Calculated properties

ZrTi5C6 [C2/m]
functional: DFT (r2SCAN)
volume: 10.7 Å³ per atom

ordered Sn0.25Si0.75 [No. 166]
functional: DFT (r2SCAN)
volume: 23.5 Å³ per atom

Mn2NbSn [No. 225]
functional: DFT (r2SCAN)
volume: 16.6 Å³ per atom

ZrO(NO3)2 [Pnma]
functional: r²SCAN+rVV10
volume: 12.7 Å³ per atom

FeO [No. 15]
functional: hybrid DFT (HSE06)
volume: 10.2 Å³ per atom
experiment: FeO (R-3m): volume 10.05 Å³/atom (10 K, diffraction)

Be4P2S [No. 166]
functional: r²SCAN+rVV10
volume: 14.1 Å³ per atom

Mn2Ir [Cmmm]
functional: DFT (r2SCAN)
volume: 13.8 Å³ per atom

CaRuO4 [No. 141]
functional: DFT (r2SCAN)
volume: 14.7 Å³ per atom